Within ωB97X, lead(II) oxide (PbO) (space group F-43m) is found to have a calculated E<sub>g</sub> (direct) of 5.164 eV. Measurements on PbO (P4/nmm) find a smallest direct gap of 2.84 eV (300 K, optical absorption).

MgCd4S4Te (space group I-4m2) was studied in TASK (remark: doubtful), where its reciprocal of the direction-averaged inverse hole effective mass equals 0.604 m_0.